Calculations on Zr2Co (space group I4/mcm) with PBEsol (remark: without LO-TO splitting) yield a top optical phonon of 207 cm-1.
With PBEsol, we obtain for Zr2BC (space group Amm2) (remark: without LO-TO splitting) a top optical phonon of 562 cm-1.
With PBEsol, we obtain for Cs2PtS2 (space group Immm) (remark: without LO-TO splitting) a top optical phonon of 346 cm-1.
Calculations on Ge4 Si2 W3 (space group C222) with PET-MAD-S 1.6 (machine-learned potential) (remark: without LO-TO splitting) yield a top optical phonon of 386 cm-1.
Calculations on Zn3Al2S5Se (space group R3) (-1% biaxial strain in the (0001) plane) with PBEsol (remark: without LO-TO splitting) yield a top optical phonon of 433 cm-1.
With SG4, we obtain for Al1 As1 B3 P3 (space group Pm) (remark: without LO-TO splitting) a top optical phonon of 768 cm-1.
Calculations on Al4 N3 P1 (space group P3m1) (at 9 GPa) with MACE-MPA-0 (machine-learned potential) (remark: without LO-TO splitting) yield a top optical phonon of 778 cm-1.
Calculations on spinel nickel orthogermanate (+1% biaxial strain in the (001) plane) with rigid-ion Morse (force field) (remark: without LO-TO splitting) yield a top optical phonon of 879 cm-1.
Calculations on Ba1 Bi1 O6 Sb1 (space group P312) (on the lattice of BaBiAsO6) with r2SCAN (remark: without LO-TO splitting) yield a top optical phonon of 680 cm-1.
Calculations on yttrium copper selenide (YCuSe2) (space group R-3m) with r2SCAN (remark: without LO-TO splitting) yield a top optical phonon of 319 cm-1.
With r2SCAN, we obtain for Be1 Cl6 Ge1 K2 (space group R3) (remark: without LO-TO splitting) a top optical phonon of 721 cm-1.
Calculations on Cl1 Cs1 H1 Rb1 (space group R3m) (+1.6% biaxial strain in the (0001) plane, other dimensions held) with LDA (remark: without LO-TO splitting) yield a top optical phonon of 568 cm-1.
With SevenNet-l3i5+D3(BJ) (machine-learned potential), we obtain for Ac1 H1 Na1 Sb1 (space group P-6m2) (remark: without LO-TO splitting) a top optical phonon of 807 cm-1.
Calculations on manganese aluminum germanide (Mn2AlGe) (space group I4mm) with SevenNet-l3i5 (machine-learned potential) (remark: without LO-TO splitting) yield a top optical phonon of 419 cm-1.
Calculations on Cd2SnS2Te (space group P3m1) with r2SCAN (remark: without LO-TO splitting) yield a top optical phonon of 234 cm-1.
Calculations on Cs3 Li1 Mo1 O8 W1 (space group P3m1) with HSE06 (remark: without LO-TO splitting) yield a top optical phonon of 980 cm-1.
Calculations on the Mo-Pd compound MoPd3 (space group R-3m) with MACE-MPA-0 (machine-learned potential) (remark: without LO-TO splitting) yield a top optical phonon of 206 cm-1.
With PBEsol, we obtain for LiBiS2 (space group R-3m) (remark: without LO-TO splitting) a top optical phonon of 268 cm-1.
With HSE06, we obtain for VRuCo2 (space group P4/mmm) (remark: without LO-TO splitting) a top optical phonon of 271 cm-1.
Calculations on Ag1 Cu1 Ge1 S2 Te1 (space group Cm) with PET-MAD-S 1.6 (machine-learned potential) (remark: without LO-TO splitting) yield a top optical phonon of 360 cm-1.
As measured, InP (F-43m) has a highest zone-centre phonon of 304 cm⁻¹ (at room temperature, by Raman scattering, on a single crystal). With HSE06, we obtain for indium monophosphide (InP) (+1.8% shear strain between [001] and [110]) (remark: without LO-TO splitting) a top optical phonon of 302 cm-1.
Experimentally, unstrained HfSiO4 (I41/amd) has a highest zone-centre phonon of 1022 cm⁻¹ (powder, Raman spectroscopy). With r2SCAN, we obtain for hafnon (hafnium(IV) silicate) (+1% uniaxial strain along [001]) (remark: without LO-TO splitting) a top optical phonon of 1016 cm-1.
With PBEsol, we obtain for lead cadmium sulfide (PbCdS2) (space group R-3m) (remark: without LO-TO splitting) a top optical phonon of 251 cm-1.
Calculations on Cd1 Hg5 S2 Se4 (space group P1) (-1% biaxial strain in the (001) plane) with Stillinger-Weber (force field) (remark: without LO-TO splitting) yield a top optical phonon of 348 cm-1.